{"formula": "Sr4SeS5", "sg": "Cm", "xc": "r2SCAN+D3(BJ)-ATM", "remark": "doubtful", "electron effective mass [m₀]": 0.47}
{"formula": "FePt2Ni", "sg": "P4/mmm", "case": "-0.75% uniaxial strain along [001]", "xc": "MACE-MPA-0 (machine-learned potential)", "strain-induced change in total energy [meV atom⁻¹]": 0.250, "stress along the uniaxial loading direction (positive for tension) [GPa]": -0.758}
{"formula": "Ba2CdWO6", "sg": "#87", "case": "at 2 GPa", "xc": "r²SCAN", "remark": "without LO-TO splitting", "maximum zone-center phonon frequency (no LO-TO splitting) [cm^-1]": 843, "measured": "Ba2CdWO6 (Fm-3m) at ambient pressure: highest zone-centre phonon = 845 cm⁻¹ (powder, Raman)"}
{"formula": "Zn3S2Se", "sg": "#186", "xc": "r²SCAN", "calculated bandgap [eV]": 2.18}